Task: estimate the PET-OMAD-S (machine-learned potential) result for rock-salt RbI (space group Fm-3m) (at 1.5 GPa).
Answer: atomic volume 43.6 Å³ per atom
In experiments on RbI (Fm-3m) at ambient pressure, the volume is 49.21 Å³/atom (diffraction).

Task: estimate the PBEsol result for delta-vanadium nitride.
Answer: atomic volume 8.5 Å³ per atom
When it is measured, the volume is 8.77 Å³/atom (diffraction).

Task: estimate the PBE result for CO2 (space group C2221).
Answer: atomic volume 8.1 Å³ per atom
Experimentally, CO2 (Pa-3) has a volume of 14.82 Å³/atom (150 K, diffraction).

Task: estimate the EAM (force field) result for hexagonal close-packed tantalum.
Answer: atomic volume 18.4 Å³ per atom
Experimentally, Ta (P-421m) has a volume of 18.34 Å³/atom (diffraction).

Task: estimate the PET-OMAD-S (machine-learned potential) result for rhombohedral PbSiGe2 (space group R3m, rhombohedral) (-1% biaxial strain parallel to (11-20)).
Answer: atomic volume 25.8 Å³ per atom

Task: estimate the r2SCAN result for β-lutetium pyrosilicate.
Answer: atomic volume 12.6 Å³ per atom
Experiment gives it a volume of 12.51 Å³/atom (293 K, diffraction).

Q: What does optB88-vdW give for orthorhombic Hf2Ni3Si4 (space group Cmce, orthorhombic) (+1% biaxial strain parallel to (001))?
A: The atomic volume is 13.8 Å³ per atom.

Task: estimate the PBEsol result for HfZrN2 (space group P4/nmm) (-1.2% biaxial strain in the (110) plane).
Answer: atomic volume 11.4 Å³ per atom

Task: estimate the PET-MAD-S 1.6 (machine-learned potential) result for monoclinic Ag5In4Sn (space group Cm, monoclinic) (+1% biaxial strain parallel to (010)).
Answer: atomic volume 21.6 Å³ per atom

Q: What does r2SCAN give for monoclinic TaNb2N3 (space group C2/m, monoclinic)?
A: The atomic volume is 10.8 Å³ per atom.

Task: estimate the PET-OMat-S (machine-learned potential) result for tetragonal Ni2CuZn3 (space group P4/mmm, tetragonal) (+2% biaxial strain parallel to (110)).
Answer: atomic volume 12.6 Å³ per atom

Q: What does PW91 give for Cd2AsCl (space group P3m1) (+2% uniaxial strain along [0001])?
A: The atomic volume is 31.4 Å³ per atom.

Q: What does SevenNet-l3i5 (machine-learned potential) give for Y2Sc3N5 (space group R-3m) (-0.75% biaxial strain in the (10-10) plane)?
A: The atomic volume is 12.7 Å³ per atom.

Q: What does PBEsol give for cubic antiperovskite Ba3NSb (space group Pm-3m, cubic)?
A: The atomic volume is 32.9 Å³ per atom.

Task: estimate the PBE result for trigonal tin dioxide (space group P3_221, trigonal).
Answer: atomic volume 18.0 Å³ per atom
Experimentally, SnO2 (P42/mnm) has a volume of 11.92 Å³/atom (diffraction).

Task: estimate the PBE result for Pd2Ni2GeSi3 (space group Pm) (-0.5% biaxial strain in the (001) plane).
Answer: atomic volume 14.0 Å³ per atom